{"compound": "smithsonite (ZnCO3)", "space_group": "R-3c", "system": "-2% biaxial strain in the (11-20) plane", "expt.": "unstrained ZnCO3 (R-3c): volume = 9.39 Å³/atom (diffraction)", "method": "PBEsol", "average volume per atom [A^3/atom]": 9.1}
{"compound": "SrPtZnAl2", "space_group": "I4mm, No. 107", "method": "PET-OMat-S (machine-learned potential)", "elastic tensor component C44 [GPa]": 37.13, "Poisson's ratio (Voigt–Reuss–Hill average)": 0.323, "polycrystalline longitudinal sound velocity [km s⁻¹]": 3.935, "transverse acoustic velocity vT in polycrystalline form [km s⁻¹]": 2.012, "Debye temperature from elastic constants [K]": 244.5}
{"compound": "BaH2CdO2Cl2", "space_group": "P3m1", "method": "GW (G₀W₀@HSE06)", "calculated band-gap energy [eV]": 5.42}
{"compound": "Ti2Se3", "space_group": "R-3c, No. 167", "method": "GFN1-xTB (tight binding)", "lowest optical phonon frequency at Γ (imaginary shown as negative) [cm⁻¹]": 93.23}
{"compound": "KIrTe2", "space_group": "P-3m1, No. 164", "method": "r²SCAN", "remark": "doubtful: two programs disagree under PBEsol", "hole effective mass (harmonic mean over directions) [mₑ]": 1.466}
{"compound": "ZrAgZn4", "space_group": "F-43m", "method": "HSE06", "average volume per atom [A^3/atom]": 16.4}
{"compound": "Ca2MgCrO6", "space_group": "I4/m, No. 87", "method": "OFR2", "calculated lowest direct band-gap energy E_dir [eV]": 0.586}
{"compound": "Mg4Bi2O", "space_group": "I4/mmm, No. 139", "method": "r²SCAN", "remark": "without LO-TO splitting", "highest Γ-point phonon frequency [cm⁻¹]": 364}
{"compound": "MgTi2Mo", "space_group": "P4/mmm", "method": "HISS", "lowest optical phonon frequency at Γ (imaginary shown as negative) [cm⁻¹]": 112.7}
{"compound": "EuCuCoP2", "space_group": "I-4m2, No. 119", "method": "r²SCAN", "transverse acoustic velocity vT in polycrystalline form [km s⁻¹]": 2.651, "Debye temperature from elastic constants [K]": 352.5}
{"compound": "Mg3RhCu2", "space_group": "P4/mmm, No. 123", "method": "PBEsol", "formation energy [eV/atom]": -0.19}
{"compound": "Ag2Al2SSe3", "space_group": "C2, No. 5", "method": "r²SCAN", "lowest optical phonon frequency at Γ (imaginary shown as negative) [cm⁻¹]": 26.25, "average ε∞": 5.898, "n∞ (orientational average)": 2.429}
{"compound": "strontium metaniobate", "space_group": "C2/m, No. 12", "method": "PBEsol", "remark": "without LO-TO splitting", "highest Γ-point phonon frequency [cm⁻¹]": 847}
{"compound": "Sr3SeTe2", "space_group": "P-3m1, No. 164", "method": "r²SCAN", "remark": "without LO-TO splitting", "highest Γ-point phonon frequency [cm⁻¹]": 166}
{"compound": "Au2ZnSiS4", "space_group": "Pmn21", "system": "-3.6% biaxial strain in the (001) plane", "method": "PET-OMAD-S+D3(BJ) (machine-learned potential)", "remark": "doubtful: it relaxed to a cell whose proportions differ from the given one's by over 8%; without LO-TO splitting", "highest Γ-point phonon frequency [cm⁻¹]": 549}
{"compound": "Cs2GeF2Cl4", "space_group": "I4/mmm", "method": "TASK", "calculated lowest direct band-gap energy E_dir [eV]": 4.584}